{"compound": "monoclinic NbWS4", "space_group": "Cm, monoclinic", "method": "optB88-vdW", "calculated energy band gap [eV]": 0.00}
{"compound": "fluorite-type magnesium difluoride", "method": "DFT-LDA", "calculated energy band gap [eV]": 6.43, "experimental value": "MgF2 (P42/mnm): band gap 12.2 eV"}
{"compound": "trigonal Sn2SSe3", "space_group": "P3m1, trigonal", "method": "LDA (VWN)", "calculated energy band gap [eV]": 0.33}
{"compound": "MgZnO2", "space_group": "P3m1", "system": "-2.4% uniaxial strain along [11-20], other dimensions held", "method": "RPBE", "calculated energy band gap [eV]": 1.79, "experimental value": "Mg0.5Zn0.5O (alloy): band gap 4.5 eV (film)"}
{"compound": "InCu7O4", "space_group": "C2/m", "system": "-0.5% uniaxial strain along [001]", "method": "DFT-LDA", "calculated energy band gap [eV]": 0.53}
{"compound": "Li2TaNbO6", "space_group": "C2", "system": "+1% uniaxial strain along [001]", "method": "HSE06@PBE", "calculated energy band gap [eV]": 5.80}
{"compound": "tetragonal Li2SrSnS4", "space_group": "I-42m, tetragonal", "system": "at 3 GPa", "method": "DFT (PBE)", "calculated energy band gap [eV]": 2.54, "experimental value": "Li2SrSnS4 (I-42m) at ambient pressure: band gap 3.1 eV (powder, optical absorption edge)"}
{"compound": "trigonal W3MoS4Se4", "space_group": "P3m1, trigonal", "method": "GFN1-xTB (tight binding)", "calculated energy band gap [eV]": 1.33}
{"compound": "hexagonal BiGaO3", "space_group": "P6_3/mmc, hexagonal", "method": "HSE06 hybrid DFT", "calculated energy band gap [eV]": 2.50}
{"compound": "SnPtTe4", "system": "isolated sheet", "method": "RPBE", "remark": "doubtful: the gap is so narrow that the bands may be crossed or inverted", "calculated energy band gap [eV]": 0.08}
{"compound": "monoclinic HfZrBr8", "space_group": "P2, monoclinic", "system": "on the lattice of HfZrCl8", "method": "GLLB-SC", "calculated energy band gap [eV]": 4.06}
{"compound": "trigonal MgCdZnTe3", "space_group": "P3m1, trigonal", "system": "+1% biaxial strain in the (0001) plane", "method": "r2SCAN meta-GGA", "calculated energy band gap [eV]": 1.52}
{"compound": "trigonal Pb2GeSn", "space_group": "P3m1, trigonal", "system": "at 2 GPa", "method": "DFT-LDA", "calculated energy band gap [eV]": 0.00}
{"compound": "tetragonal Fe2Pt3Co3", "space_group": "P4mm, tetragonal", "method": "r2SCAN meta-GGA", "calculated energy band gap [eV]": 0.00}
{"compound": "β-tin(II) selenide", "system": "+1.6% uniaxial strain along [001]", "method": "HSE06@PBE", "calculated energy band gap [eV]": 0.63, "experimental value": "unstrained SnSe (orthorhombic, Pnma): band gap 0.9 eV"}
{"compound": "rhombohedral Pb4SeTe3", "space_group": "R-3m, rhombohedral", "system": "+1.5% uniaxial strain along [11-20]", "method": "HSE06 hybrid DFT", "calculated energy band gap [eV]": 1.09}
{"compound": "Cr2AlNbSe6", "space_group": "R3", "method": "LAK", "calculated energy band gap [eV]": 0.00}
{"compound": "trigonal SnSSe", "space_group": "P-3m1, trigonal", "method": "HSE06@PBE", "calculated energy band gap [eV]": 1.38, "experimental value": "SnSSe (alloy, P-3m1): band gap 1.59 eV (nanostructure, diffuse reflectance)"}
{"compound": "gallium(II) selenide", "system": "isolated sheet, -3% uniaxial strain in its plane, at right angles to a shortest lattice vector", "method": "DFT (PBE)", "calculated energy band gap [eV]": 2.03}
{"compound": "InS", "space_group": "P63/mmc", "method": "B3LYP", "calculated energy band gap [eV]": 1.91, "experimental value": "InS (orthorhombic, Pnnm): band gap 1.9 eV"}
{"compound": "tetragonal Pb2CdSeTe2", "space_group": "I4mm, tetragonal", "system": "+2% biaxial strain in the (001) plane", "method": "PW91", "calculated energy band gap [eV]": 0.00}
{"compound": "rhombohedral PbTiSb2", "space_group": "R3m, rhombohedral", "system": "-2.4% uniaxial strain along [0001]", "method": "vdW-DF-cx", "calculated energy band gap [eV]": 0.00}
{"compound": "Li3LaPAs", "space_group": "P3m1", "method": "GW (G0W0@PBE)", "calculated energy band gap [eV]": 0.79}
{"compound": "cubic SnTiO4", "space_group": "F-43m, cubic", "method": "AM05", "calculated energy band gap [eV]": 3.90}